DFT results

crystal & symmetry & system & functional & remark & result & measured \\
\hline
CsScSTe & R3m & - & TM & - & reciprocal of the direction-averaged inverse hole effective mass 0.364 m_0 & - \\
ScMn$_2$Si$_2$ & I4/mmm, No. 139 & on the lattice of ErMn2Si2 & GGA-PBEsol & - & electronic DOS in a window of about ±0.2 eV centered on the Fermi energy 0.601 states/eV per atom; spin polarization ratio near the Fermi energy -12.06 %; largest on-site spin moment 1.782 μ_B & - \\
CoSn$_2$ (cobalt distannide) & I4/mcm, No. 140 & - & MACE-MPA-0 (machine-learned potential) & - & atomic volume 18.6 Å^3/atom & volume 18.42 Å³/atom (diffraction) \\
ordered In$_{0.75}$Al$_{0.25}$P$_{0.5}$Sb$_{0.5}$ & Cm, No. 8 & - & HSE & - & electron band mass 0.08 m_0 & - \\
MgZr$_3$N & Pmmm, No. 47 & - & r²SCAN & - & unit-cell parameter a 3.330 Å; b lattice parameter 4.427 Å; lattice parameter c 6.490 Å; crystal density 5.415 g cm⁻³; average distance from each atom to its closest neighbor 2.435 Å & - \\
RbK3Zn2As2H2 & Pm & -3.6% uniaxial strain along [001] & r²SCAN & - & atomic volume 25.8 Å^3/atom & - \\
ordered In$_{0.25}$Al$_{0.75}$As$_{0.25}$Sb$_{0.75}$ & Cm, No. 8 & +3% biaxial strain in the (001) plane & GGA-PBEsol & without LO-TO splitting & highest Γ-point phonon frequency 321 cm^-1 & - \\
Cr$_6$ZnSi & P4/mmm, No. 123 & - & rMS-RPBEl & doubtful & atomic volume 12.6 Å^3/atom & - \\
Co2SbAsO2 & P21 & - & PET-MAD-S 1.6 (machine-learned potential) & - & atomic volume 12.5 Å^3/atom & - \\
VWIrCu & Pmmm & - & HSE & - & ΔH$_f$ -0.07 eV atom⁻¹ & - \\
AgK$_2$Rb$_2$F$_5$ & C2/m, No. 12 & - & PET-MAD-S 1.6+D3(BJ) (machine-learned potential) & doubtful: the cell is unstable against strain in DFT & bulk modulus K 39 GPa & - \\
ordered CdS$_{0.25}$Te$_{0.75}$ & Pmn2$_1$, No. 31 & - & r²SCAN & - & reciprocal of the direction-averaged inverse hole effective mass 0.290 m_0; highest Γ-point phonon frequency of the simulation cell 257.1 cm^-1 & - \\